Calculated properties

FePb [P6/mmm] by DFT (r2SCAN) (remark: without LO-TO splitting) → highest phonon wavenumber at q = 0 (without LO–TO splitting) 224 cm^-1
Ti4CoCuAl4 [Amm2] by DFT (r2SCAN) → ρ 4.759 g/cm^3, average nearest-neighbor distance 2.627 Å, a-axis length 4.017 Å, b-axis length 4.014 Å, lattice parameter c 18.26 Å, avg. distance from Co to its 12 NNs 2.647 Å
BaPdH2 [R-3m] by AM05 → CBM effective mass 0.29 mₑ
Zr₂HfLuN [P4/mmm] by DFT (PBEsol) → cell volume per atom 18.7 A^3/atom
Al3GaP2Sb2 [C2] by DFT (PBEsol) → bulk modulus B0 68 GPa
BiPbCsF₆ [P312] by DFT (PBEsol) → c33 14.58 GPa, c44 7.77 GPa, isotropic Poisson ratio (VRH) 0.349, speed of sound (longitudinal, polycrystalline) 2.329 km s⁻¹, polycrystalline shear wave velocity 1.123 km s⁻¹, Debye temperature from elastic wave velocities 129.7 K
GaNi₂Pd [P4/mmm], -0.8% biaxial strain in the (110) plane by hybrid DFT (HSE06) (remark: doubtful: it relaxed to a cell whose proportions differ from the given one's by over 8%) → theoretical band-gap energy 0.00 eV
chalcopyrite ZnSnP2 [I-42d], +1% biaxial strain in the (001) plane by PET-OMat-S+D3(BJ) (machine-learned potential) → direction-averaged lattice contribution to the thermal conductivity at room temperature 37.42 W m⁻¹ K⁻¹, lattice thermal conductivity κ⊥ (normal to c) at room temperature 37.23 W m⁻¹ K⁻¹, lattice thermal conductivity in the c direction at room temperature 37.79 W m⁻¹ K⁻¹, κl,avg (300 K, no isotope scattering) 42.92 W m⁻¹ K⁻¹; vs experiment: unstrained ZnSnP2 (I-42d): thermal conductivity 4.2 W/(m K) (polycrystal, 300 K, flash thermal diffusivity)
Sn₂ZrHfSe₄Te₄ [C2/m] by HSE06+D3(BJ) → density of states within about 0.4 eV of the Fermi energy 0.126 states/eV per atom, ΔH_mix relative to HfSnSe₂Te₂ (P-3m1) and ZrSnSe₂Te₂ (P-3m1) 0.243 meV/atom
1T-SiTe₂, -1% uniaxial strain along [11-20] by r2SCAN+D3(BJ) → average Poisson strain 0.366 %
SiSn [Pmm2] by GW (G0W0@r2SCAN) → theoretical minimum vertical band gap 0.945 eV
Al₂CoY [Cmcm] by hybrid DFT (HSE06) → density of states within about 0.2 eV of the Fermi energy 0.531 states/eV per atom